RuLiO3 (space group No. 155); DFT-r2SCAN; largest atomic moment: 1.23 μB; magnetisation: 0.00 T; lead of parallel spins over the best other order: -272.2 meV per magnetic atom
potassium vanadium trifluoride (space group No. 176); DFT-PBE; largest atomic moment: 1.97 μB; magnetisation: 0.00 T; lead of parallel spins over the best other order: -242 meV per magnetic atom
B2 FeCo (space group Pm-3m); DFT-r2SCAN; largest atomic moment: 3.09 μB; magnetisation: 2.46 T; size of the spin polarisation at Fermi level: 18 %; lead of parallel spins over the best other order: 338.8 meV per magnetic atom; vs experiment: ordered moment 2.9 μB (for Fe, ordered alloy, neutron diffraction and magnetometer), saturation magnetisation 2.433 T (wairauite)
AlMn9 (space group No. 20); DFT-r2SCAN (remark: the magnetic order is undecided); largest atomic moment: 3.76 μB; magnetisation: 0.33 T; size of the spin polarisation at Fermi level: 25 %; lead of parallel spins over the best other order: -281 meV per magnetic atom
Fe2PbCaO5 (space group No. 38); DFT-r2SCAN; largest atomic moment: 3.57 μB; magnetisation: 0.00 T; lead of parallel spins over the best other order: -359 meV per magnetic atom
RuNiLaBaO6 (space group No. 146); r²SCAN+U; largest atomic moment: 1.68 μB; magnetisation: 0.00 T; lead of parallel spins over the best other order: -25 meV per magnetic atom
α-VO(SO4) (space group P4/n); DFT-r2SCAN; largest atomic moment: 0.71 μB; magnetisation: 0.15 T; lead of parallel spins over the best other order: 1 meV per magnetic atom
K3RuO4 (space group P-1); DFT-r2SCAN; largest atomic moment: 1.34 μB; magnetisation: 0.00 T; lead of parallel spins over the best other order: -52 meV per magnetic atom
FeCuTl2Cl6 (space group No. 225); r²SCAN+U+rVV10; largest atomic moment: 3.90 μB; magnetisation: 0.00 T; lead of parallel spins over the best other order: -72 meV per magnetic atom
GdIrB2 (space group Pnma); DFT-r2SCAN (remark: the magnetic order is undecided); largest atomic moment: 6.97 μB; magnetisation: 1.60 T; size of the spin polarisation at Fermi level: 26 %; lead of parallel spins over the best other order: 3 meV per magnetic atom
VCrCo2O8 (space group No. 8); r²SCAN+U; largest atomic moment: 2.56 μB; magnetisation: 0.00 T; lead of parallel spins over the best other order: -2 meV per magnetic atom
VCuF7 (space group No. 74); r²SCAN+U; largest atomic moment: 0.76 μB; magnetisation: 0.00 T; lead of parallel spins over the best other order: -29 meV per magnetic atom
Ti2Zr2O7 (space group No. 2); DFT-r2SCAN; largest atomic moment: 0.61 μB; magnetisation: 0.00 T; lead of parallel spins over the best other order: -20 meV per magnetic atom
PbFeF5 (space group C2/c); r²SCAN+U; largest atomic moment: 4.04 μB; magnetisation: 0.00 T; lead of parallel spins over the best other order: -42 meV per magnetic atom
Ni7Co2Ta (space group No. 129); DFT-r2SCAN (remark: the magnetic order is undecided); largest atomic moment: 2.09 μB; magnetisation: 0.66 T; size of the spin polarisation at Fermi level: 58 %; lead of parallel spins over the best other order: 0.0 meV per magnetic atom
CrAlCoO4 (space group No. 74); r²SCAN+U; largest atomic moment: 2.49 μB; magnetisation: 0.00 T; lead of parallel spins over the best other order: -37 meV per magnetic atom
MoVLa2O6 (space group No. 14); r²SCAN+U; largest atomic moment: 1.62 μB; magnetisation: 0.00 T; lead of parallel spins over the best other order: -61 meV per magnetic atom
V2CaO4 (space group No. 70); r²SCAN+U; largest atomic moment: 1.55 μB; magnetisation: 0.00 T; lead of parallel spins over the best other order: -2 meV per magnetic atom; vs experiment: V2CaO4 (low-temperature monoclinic distorted CaFe2O4 type, P21/c): ordered moment 1.3 μB (single crystal, for V, 4.2 K, zero-field 51V NMR)
CsEuF3 (space group Pm-3m); DFT-r2SCAN (remark: the magnetic order is undecided); largest atomic moment: 6.72 μB; magnetisation: 0.75 T; size of the spin polarisation at Fermi level: 91 %; lead of parallel spins over the best other order: 2 meV per magnetic atom
Na2CoO3 (space group Cm); DFT-r2SCAN (remark: the magnetic order is undecided); largest atomic moment: 0.69 μB; magnetisation: 0.19 T; size of the spin polarisation at Fermi level: 100 %; lead of parallel spins over the best other order: 1 meV per magnetic atom
SnCoY (space group No. 62); DFT-PBE; largest atomic moment: 0.74 μB; magnetisation: 0.00 T; size of the spin polarisation at Fermi level: 0.0 %; lead of parallel spins over the best other order: -14 meV per magnetic atom
Rh2K3Rb6O9 (space group No. 12); DFT-r2SCAN; largest atomic moment: 1.29 μB; magnetisation: 0.00 T; lead of parallel spins over the best other order: -26 meV per magnetic atom
VLiCl3 (space group No. 148); r²SCAN+U+rVV10; largest atomic moment: 2.48 μB; magnetisation: 0.00 T; lead of parallel spins over the best other order: -23 meV per magnetic atom
RbCoVO4 (space group P63); r²SCAN+U; largest atomic moment: 2.47 μB; magnetisation: 0.00 T; lead of parallel spins over the best other order: -3 meV per magnetic atom